Computed values

With r2SCAN meta-GGA, we obtain for CrO (space group P42/mmc) (-2.4% biaxial strain in the (001) plane) a net magnetization of 0.0 Bohr magnetons per atom. In experiments on Bi2O3 (P-421c), the band gap is 2.58 eV (β, indirect). With sX-LDA, we obtain for β-Bi2O3 a calculated band gap of 2.4 eV. Calculations on Mn2N (space group P-31m, #162) with r2SCAN meta-GGA yield a net magnetization of 1.7 Bohr magnetons per atom. Calculations on HfPdMnGa (space group F-43m, #216) with MACE-MPA-0 (machine-learned potential) yield a wavenumber of the lowest-lying optical phonon at the Brillouin zone centre (negative if imaginary) of 128.2 cm^-1. With DFT (PBEsol), we obtain for ZnSiO3 (space group Pnma, #62) a hole effective mass (harmonic mean over directions) of 1.977 m₀, a modulus of rigidity (Hill average) of 147.0 GPa, a Young's modulus (Voigt–Reuss–Hill average) of 371.6 GPa, a median energy of optical transitions of 11.39 eV and a ν_H of 0.264. Calculations on BaRu2Ge2 (space group Fddd, #70) with DFT (PBEsol) yield a mean density of states in a window of roughly ±0.2 eV centred on E_F of 0.293 states/eV per atom. With PBEsol+DMFT, we obtain for Rb3RhO4 (space group I4/mmm, #139) (-3% strain along the [100] axis, no transverse cell relaxation) (remark: doubtful: the differences between the cells may be largely numerical noise or rounding) a max. long-lived d moment (PM state) of 0.641 μB. Calculations on FeNiAl2 (space group P4/mmm, #123) with r2SCAN meta-GGA yield a mean density of states in a window of roughly ±0.2 eV centred on E_F of 0.470 states/eV per atom and a mean Fermi velocity ⟨v_F⟩ of 3.736 10⁵ m/s. With DFT (PBEsol), we obtain for SrMnAs (space group P4/nmm, #129) (under an applied pressure of 4.5 GPa) a net magnetization of 0.6 Bohr magnetons per atom. With PET-OMat-S (machine-learned potential), we obtain for Sc5Ga3N8 (space group Cmmm, #65) (remark: without LO-TO splitting) a top zone-centre optical mode of 659 cm^-1. Calculations on W3MoSe4Te4 (space group Cm, #8) with MACE-MPA-0+D3(BJ) (machine-learned potential) yield a wavenumber of the lowest-lying optical phonon at the Brillouin zone centre (negative if imaginary) of 17.58 cm^-1. With r2SCAN meta-GGA, we obtain for Na2IrF6 (space group P-31m) (+0.5% biaxial strain in the (0001) plane) a volume per atom of 13 A^3/atom. Calculations on Zr6RuC (space group P-1, #2) with HSE06 hybrid DFT yield a mean density of states in a window of roughly ±0.2 eV centred on E_F of 0.431 states/eV per atom. With DFT (PBEsol), we obtain for Co2CuIn (space group P4/mmm, #123) (remark: doubtful: it relaxed to a cell whose proportions differ from the given one's by over 8%; without LO-TO splitting) a top zone-centre optical mode of 258 cm^-1. Calculations on Ca2Sb2O7 (space group P2_1, #4) with DFT (PBEsol) (remark: doubtful: two programs disagree under PBEsol) yield a calculated minimum direct band gap of 0.750 eV. Calculations on Cd2FeHgTe4 (space group Pmm2, #25) (uniaxial strain ε = +2.25% along [010]) with PBEsol+DMFT yield a max. long-lived d moment (PM state) of 3.870 μB and a largest unscreened (instantaneous) d-shell local moment of 3.894 μB. With DFT (PBEsol), we obtain for LaYAl2O6 (space group Imm2, #44) (remark: doubtful) a hole effective mass (harmonic mean over directions) of 1.020 m₀. Calculations on Rb2NaTa3O9 (space group P-3m1, #164) (at the lattice parameters of K2NaTa3O9) with HSE06 hybrid DFT yield a calculated band gap of 3.5 eV. Calculations on GaSF (space group P3m1, #156) (under an applied pressure of 1 GPa) with HSE06+D3 yield a volume per atom of 19 A^3/atom. Calculations on Zr2TiS2Se4 (space group P3m1) with r2SCAN+D3(BJ) yield a calculated band gap of 0.2 eV. With DFT-LDA, we obtain for WCo3 (space group P4/mmm, #123) (remark: doubtful: it includes the strain energy of another functional's geometry) an E_form of 0.1 eV atom⁻¹. With optB88-vdW, we obtain for LaIrGa2 (space group Cmcm) (remark: doubtful: it includes the strain energy of another functional's geometry) an E_form of -0.7 eV atom⁻¹. Calculations on Hf2TiVO8 (space group Pmm2, #25) (under an applied pressure of 3 GPa) with DFT (PBEsol) yield a net magnetization of 0.1 Bohr magnetons per atom. With r2SCAN meta-GGA, we obtain for V11Co (space group Immm) (+2.4% uniaxial strain along [001]) a maximum distance from V to its first-shell neighbors of 2.601 Å and a strain averaged over the two transverse directions of -1.032 %. With BEEF-vdW, we obtain for GdCoPbSi2 (space group Aem2, #39) (under an applied pressure of 2.5 GPa) a mean density of states in a window of roughly ±0.2 eV centred on E_F of 0.444 states/eV per atom, a spin polarization near the Fermi level of -9.72 % and a largest atomic spin magnetic moment of 6.712 μB. Experiment gives Ba2BiTaO6 (R-3) a band gap of 3.2 eV (film, 40 nm, optical absorption). With PBE0, we obtain for monoclinic Ba2BiTaO6 (uniaxial strain ε = -4.5% along [010]) a calculated band gap of 3.9 eV. With HISS, we obtain for Ca2NiAu3Ga4 (space group P-4m2, #115) (+2.4% (100) biaxial strain) a mean density of states in a window of roughly ±0.2 eV centred on E_F of 0.342 states/eV per atom and a ⟨σ_∥⟩ (tension positive) of 2.595 GPa. With LAK, we obtain for Li2HgSnS2Te2 (space group C2, #5) (remark: doubtful: it includes the strain energy of another functional's geometry) an E_form of -0.7 eV atom⁻¹. As measured, unstrained BaFeO3 (R3m) has a volume of 13.08 Å³/atom (293 K, diffraction). With DFT (PBEsol), we obtain for cubic BaFeO3 (space group Pm-3m) (-1.2% uniaxial strain along [001]) a volume per atom of 12 A^3/atom. With PET-OMat-S+D3(BJ) (machine-learned potential), we obtain for TlInCl6 (space group C2) (-1.2% biaxial strain in the (001) plane) an energy difference ΔE with respect to the unstrained lattice of 1.257 meV/atom and a ⟨σ_∥⟩ (tension positive) of -0.625 GPa. With PET-OMAD-S (machine-learned potential), we obtain for Hf5TiRh8In2 (space group P2/m, #10) (-1.2% (100) biaxial strain) a volume per atom of 16 A^3/atom. With GLLB-SC, we obtain for Ga6PAs5 (space group C2, #5) (+3% strain along the [100] axis, no transverse cell relaxation) a m_e* of 0.04 m₀.